DFT results

Q: What does r2SCAN+U give for V3O5 in Cmc21?
A: The ΔE vs. competing phases is 17 meV per atom.

Q: What does r2SCAN+U give for Li2MoTcO6 in R3?
A: The formation enthalpy is -2.03 eV atom⁻¹.

Task: estimate the r2SCAN+U result for La₂NiO₅ in C2/m, No. 12.
Answer: theoretical density 6.05 g/cc and ΔE vs. competing phases 124 meV per atom

Task: estimate the r2SCAN+rVV10 result for BiAl₃Te₃ in C222₁, No. 20.
Answer: magnetization M 0.00 μB/atom

Task: estimate the r²SCAN result for Gd₂Ni₂O₅ in P2₁/m, No. 11.
Answer: magnetization M 0.00 μB/atom

Q: What does r²SCAN give for LiBeAl2Sb3 in P63?
A: The magnetization M is 0.00 μB/atom.

Task: estimate the r²SCAN result for Hf₁₃Pd₅Ag₂ in P4/mmm, No. 123.
Answer: V/N 19.5 Å³ per atom

Task: estimate the r2SCAN+rVV10 result for FeAl₃O₆ in P-6m2, No. 187.
Answer: G 93 GPa and Young modulus 246 GPa

Task: estimate the r²SCAN result for In4B in C2/m.
Answer: formation enthalpy 0.07 eV atom⁻¹

Task: estimate the r²SCAN result for the (017) surface of MnCo3 in Immm.
Answer: work function Φ 4.05 eV

Task: estimate the PBEsol result for Na₃Mg₃Hf₇TaN₁₄ in R3, No. 146.
Answer: formation enthalpy -1.41 eV atom⁻¹

Task: estimate the r2SCAN+U result for LiMgZnCoMn₂O₈ in P2₁2₁2₁, No. 19.
Answer: theoretical E_gap 2.47 eV

Q: What does r²SCAN give for AlNbO₄ in P2/c, No. 13?
A: The theoretical smallest direct gap is 3.53 eV.

Q: What does r²SCAN give for Y₂Zr₄O₁₁ in Cc, No. 9?
A: The theoretical E_gap is 4.66 eV.

Q: What does r²SCAN give for the (110) surface of Fe9Co4 in I4/m?
A: The E_surf is 2.77 J m-2.

Q: What does r²SCAN give for Mn₁₂RuSn₃ in Im-3m, No. 229?
A: The energy of the lowest non-ferromagnetic order relative to the ferromagnetic state is -146 meV per magnetic atom.

Q: What does r²SCAN give for Ga in P6/mmm, No. 191?
A: The V/N is 21.4 Å³ per atom.
Experiment gives Ga (Cmcm) a volume of 18.68 Å³/atom (257 K, diffraction).

Task: estimate the r²SCAN result for Bi₂O₃(SeO₄) in P2₁, No. 4.
Answer: theoretical density 6.94 g/cc, ΔE vs. competing phases 201 meV per atom and crystal binding energy relative to isolated atoms 3.49 eV atom⁻¹

Task: estimate the r²SCAN result for Ta2MoN5 in C2/m.
Answer: magnetization M 0.00 μB/atom

Task: estimate the PBEsol result for In₅Si₂ in Cmcm, No. 63.
Answer: formation enthalpy 0.03 eV atom⁻¹

Task: estimate the r²SCAN result for LiMg₂CoFeS₅ in P1, No. 1.
Answer: compression modulus 54 GPa

Task: estimate the r2SCAN+rVV10 result for the (21-30) surface of GaSnSb in P63mc.
Answer: E_surf 0.61 J m-2

Q: What does r²SCAN give for WMoCr2C4 in R-3m?
A: The V/N is 9.4 Å³ per atom.

Q: What does r²SCAN give for Co₃Rh₂Pt in P6₃22, No. 182?
A: The theoretical density is 12.41 g/cc, the ΔE vs. competing phases is 60 meV per atom, the crystal binding energy relative to isolated atoms is 5.14 eV atom⁻¹ and the total density of states (TDOS) at EF is 0.94 per eV per atom.

Q: What does r²SCAN give for Cm in P6₃/mmc, No. 194?
A: The G is 23 GPa and the Young modulus is 57 GPa.

Q: What does r²SCAN give for a (110) slab of ZrNb₃Fe₈ in P-4m2, No. 115?
A: The work function Φ is 3.97 eV.

Task: estimate the r2SCAN+U result for NaCr₂OF₅ in Pmc2₁, No. 26.
Answer: V/N 11.8 Å³ per atom

Task: estimate the r2SCAN+rVV10 result for Ti₂MoAs₅ in Cm, No. 8.
Answer: V/N 17.5 Å³ per atom

Task: estimate the r²SCAN result for a (114) slab of LaMnSiB₃ in I4/mmm, No. 139.
Answer: E_surf 1.40 J m-2

Q: What does r²SCAN give for Zr₅Pb₃Si in P6₃/mcm, No. 193?
A: The magnetization M is 0.00 μB/atom.

Task: estimate the r2SCAN+rVV10 result for Co3Sn3As4 in Pc.
Answer: formation enthalpy -0.14 eV atom⁻¹

Q: What does r²SCAN give for YSc2Ge in P42/n?
A: The maximum local moment m_max is 0.28 Bohr magnetons, the net magnetization is 0.00 T, the Fermi-level spin polarization magnitude is 0.00 % and the energy of the lowest non-ferromagnetic order relative to the ferromagnetic state is -4 meV per magnetic atom.